Simulation summary

compound & space group & system & lab value & method & remark & result \\
\hline
Sc$_{6}$TeO$_{12}$ & R-3, No. 148 & - & - & SOGGA11 & - & energy of formation -2.64 eV/atom \\
Mg-Co-Ga compound Mg$_{2}$Co$_{3}$Ga & R-3m, No. 166 & under biaxial strain of +2% in the (0001) plane & - & hybrid DFT (HSE06) & doubtful & volume 15.6 Å³/atom \\
pyrite-type GeN$_{2}$ & - & under biaxial strain of +1.5% in the (001) plane & - & DFT-PBEsol & - & volume 8.8 Å³/atom \\
Lu-Pd-Pt-Bi compound Lu$_{4}$Pd$_{3}$PtBi$_{4}$ & P-43m, No. 215 & - & - & PET-OMat-S (machine-learned potential) & - & bulk modulus 83 GPa \\
In2BiSe & R-3m & - & - & MS-B86bl & - & volume 27.9 Å³/atom \\
Sc$_{2}$GeSb & R-3m, No. 166 & - & - & MACE-MPA-0 (machine-learned potential) & without LO-TO splitting & top optical phonon 214 cm-1 \\
PtBaH2 & R-3m, no. 166 & - & - & hybrid DFT (HSE06) & - & calculated band gap 2.17 eV \\
MgS (magnesium sulfide) & P4/nmm, No. 129 & - & MgS (Fm-3m): volume = 17.61 Å³/atom (diffraction) & rev-vdW-DF2 & - & volume 20.3 Å³/atom \\
sodium lead iodide Na$_{2}$PbI$_{4}$ & Cmmm, No. 65 & under biaxial strain of -1.2% in the (001) plane & - & DFT (LDA) & - & energy relative to the unstrained cell 0.991 meV/atom; mean in-plane stress, positive in tension -0.381 GPa \\
Li$_{3}$VSe$_{2}$Te$_{2}$ & Cmm2, No. 35 & - & - & HISS & - & calculated smallest direct gap 2.673 eV; hole mass (harmonic mean over directions) 1.074 m_e; shear modulus (Hill average) 4.52 GPa; Young's modulus (Hill average) 11.70 GPa; Poisson's ratio (Hill average) 0.294; longitudinal speed of sound in a polycrystal 2.242 km/s \\
CsInC2S6 & R-3 & - & - & HSE12s & - & calculated band gap 1.64 eV \\
Na$_{2}$HgSiTe$_{4}$ & I-42m, No. 121 & - & - & vdW-DF3-opt2 & - & elastic constant C11 29.10 GPa; elastic constant C12 25.00 GPa; elastic constant C13 19.34 GPa; elastic constant C33 39.40 GPa; elastic constant C44 -5.97 GPa \\